First-principles data

Formula; Symmetry; System; Method; Remark; Result; experimental value
IrCuGe₂ (iridium copper germanide); Pmc2₁, no. 26; -; r2SCAN; -; "density 10.95 g/cm³; cohesive energy 4.80 eV/atom; states at Fermi level 0.299 per eV per atom"; -
HgGaSbTe; R3m; -; r2SCAN+rVV10; -; bulk modulus 49 GPa; -
Mo₁₆Ta₂H₃Te₂₄(0 1 0) surface; P1̄, no. 2; -; r2SCAN; -; surface energy 0.3 J/m2; -
PdAl₅F₁₈ (palladium aluminum fluoride); P1̄, no. 2; -; r2SCAN; -; "shear modulus 57 GPa; Young's modulus 124 GPa"; -
MgSe (magnesium selenide); Pa3̄, no. 205; -; r2SCAN; -; volume 24 Å³/atom; -
MgEr₆Ge₂S₁₄; P3, no. 143; Hᵢ; the study of a defect (r2SCAN, against HSE06's band edges); -; defect's formation energy in mid-gap, under the growth that favours it 1.10 eV; -
La₄NiO₈ (lanthanum nickel oxide); Cmmm, no. 65; -; derived from the filling of voids (a learned potential's choice of filling); -; capacity on filling it with Li 36 mAh/g; -
Cu₂Li₄SbP; Pmn2₁, no. 31; -; r2SCAN; -; electronic permittivity by r2SCAN 8.65; -
Cs3SiB11H2; Cmcm; -; r2SCAN+rVV10; -; bulk modulus 54 GPa; -
NbPt₇B (niobium platinum boride); P4/mcc, no. 124; -; LDA; -; magnetic moment 0.0 μB/atom; -
Ca5Cu2Ga2As4S2; R-3m; -; HSE06; -; computed least direct gap 0.49 eV; -
Bi₂O₃ (bismuth oxide); Fd3̄m, no. 227; -; r2SCAN; -; electronic permittivity by r2SCAN 4.90; -
intermetallic TiZnAl₂; P4/mmm, no. 123; -; revTPSS; -; formation energy -0.4 eV/atom; TiZnAl2 (alloy, Pm-3m): formation enthalpy = -140 kJ/mol (300 K, direct drop calorimetry)
Zr₅In₂B₈ (zirconium indium boride); P6̄m2, no. 187; -; PBEsol; -; "density 6.76 g/cm³; energy above competing phases 38 meV/atom; states at Fermi level 0.31 per eV per atom"; -
LaInSb (lanthanum indium antimonide); P4/nmm, no. 129; -; r2SCAN+rVV10; -; "shear modulus 21 GPa; Young's modulus 56 GPa"; -
MgTiN2; Fd-3m; -; HSE06; -; magnetic moment 0.0 μB/atom; -
ZrCl₃ (zirconium chloride); C2/m, no. 12; -; r2SCAN+rVV10; -; computed band gap 0.6 eV; -
TlBi11O6F24; P1; -; r2SCAN+rVV10; -; formation energy -2.3 eV/atom; -
NaLaTi₂O₆ (sodium lanthanum titanium oxide); Cmcm, no. 63; -; r2SCAN; -; "density 5.08 g/cm³; energy above competing phases 15 meV/atom; cohesive energy 6.46 eV/atom"; -
β-Al₂Te₃; -; Sb_{Te}; r2SCAN+rVV10, against HSE06's band edges; -; "defect's acceptor level, above the valence-band top 1.39 eV; defect's deepest level, from the nearer band edge 1.06 eV; peak energy of the acceptor's emission 0.88 eV; defect's classical barrier to capture 1.08 eV"; -
Fe₃Cd₂B (iron cadmium boride); P4₁32, no. 213; (1 1 1) surface plane; r2SCAN; -; surface energy 1.1 J/m2; -
YNiSi₃ (yttrium nickel silicide); Cmmm, no. 65; (1 3 1) surface plane; r2SCAN; on (131), next to Ni; "barrier to splitting adsorbed H2 in r2SCAN 0.17 eV; transition-state energy for splitting H2 in r2SCAN -0.29 eV"; -
InClF₂(0 1 0) surface; Imma, no. 74; -; r2SCAN+rVV10; about 0.5 eV more on a face of like energy; "semilocal ionisation energy 8.52 eV; semilocal electron affinity 6.26 eV"; -
intermetallic CoNi; P6̄m2, no. 187; -; r2SCAN; -; "shear modulus 100 GPa; Young's modulus 262 GPa"; CoNi (fcc, Fm-3m): shear modulus = 69.6 GPa, Young's modulus = 183.4 GPa (tensile test)
intermetallic MgTi₇Al₈; I4/mmm, no. 139; -; r2SCAN; -; volume 16 Å³/atom; -
Zr2Si2AsTe; P4mm; -; r2SCAN; -; volume 20 Å³/atom; -
β-ZrSi(0 1 0) surface; Cmcm, no. 63; -; r2SCAN; on (010), next to Zr; "barrier to splitting gaseous CH4 in r2SCAN 0.74 eV; barrier to splitting adsorbed CH4 in r2SCAN 0.98 eV; transition-state energy for splitting CH4 in r2SCAN 0.74 eV; energy of CH4's fragments side by side in r2SCAN -0.20 eV"; -
Sc3Hf2Sn3; Pnma; -; r2SCAN; -; formation energy -0.6 eV/atom; -
CuNbWO₆ (copper niobium tungsten oxide); R3, no. 146; -; HSE06; -; computed band gap 2.2 eV; -
Cs4ZnTe5; C2/c; -; r2SCAN+rVV10; -; "mean surface energy of the equilibrium shape 0.28 J/m²; share of the equilibrium shape on its main form of face 19 %; flatness of the equilibrium shape 1.12; elongation of the equilibrium shape 1.06; sphericity of the equilibrium shape 0.94; formation energy of a 5 nm particle -0.883 eV per atom"; -
La5Nd2O10; R-3m; -; r2SCAN; -; "mean surface energy of the equilibrium shape 0.70 J/m²; flatness of the equilibrium shape 1.27; elongation of the equilibrium shape 1; sphericity of the equilibrium shape 0.86; formation energy of a 5 nm particle -3.454 eV per atom"; -
MgTe (magnesium telluride); P3̄m1, no. 164; -; HSE06; -; "computed least direct gap 2.70 eV; computed band gap with spin-orbit coupling 2.54 eV"; "MgTe (F-43m): band gap = 3.5 eV (quoted in the Experimental column of Table 1); MgTe (phase not stated): band gap = 3.49 eV"